DFT results

Crystal  Symmetry  System  Method  Remark  Result  measured
Co2Si  Pnma  Fe substituting for Si, 25% Fe  PBEsol+DMFT  -  long-time d-shell moment in the paramagnet (maximum over sites) 2.146 μB; largest instantaneous d-shell magnetic moment 2.509 μB  -
intermetallic MgYIr4  No. 216  -  vdW-DF2  -  B_0 161 GPa  -
barium nickel oxide BaNiO2  No. 63  -  r2SCAN  -  cell length a 5.707 Å; unit-cell parameter b 9.254 Å; length of lattice vector c 4.750 Å  a = 5.73, b = 9.2, c = 4.73 Å (diffraction, on the paper's own axes)
cobalt gallium germanide Co3Ga2Ge2  No. 71  (100) face, 9.7 Å slab  r2SCAN  -  calculated energy gap 0.00 eV  -
Y6GaTe5  C2/m  neutral Y vacancy (site 1 of 2), 36-atom cell  r2SCAN  -  mean density of states in a window of roughly ±0.4 eV centred on E_F 0.361 states/eV per atom  -
Ag3PTe2S2  Pc  -  PBEsol+D3  -  m_h* (harmonic average over directions) 0.721 m₀  -
rhombohedral double perovskite Ba2BiTaO6  -  W_Ta, 1/4 substitution  rSCAN  -  total spin magnetic moment of the cell 1 μB; maximum spin magnetic moment on a single atom 0.699 μB  -
Ag2ZnSiO4  Pc  Ni substituting for Si, 1 in 4  Hartree-Fock  -  total spin magnetic moment of the cell 4 μB; maximum spin magnetic moment on a single atom 2.517 μB  -
rhodium metal  -  Ni_Rh, 1/27 substitution  r2SCAN  -  cell length a 3.791 Å; avg. dopant–NN distance (12 neighbors) 2.670 Å; volumetric strain based on volume per atom -0.703 %  -
RbKAuP  P21/m  Zn substituting for Au, 1 in 8  r2SCAN  doubtful  substitution energy 1.19 eV  -
PdGeBi  No. 12  (100) face, 17.5 Å slab  r2SCAN  -  vacuum work function 4.24 eV  -
hafnium tantalum silicide HfTaSi  No. 139  (001) face, 7.2 Å slab  MACE-MPA-0 (machine-learned potential)  -  surface energy γ 1.75 J/m2  -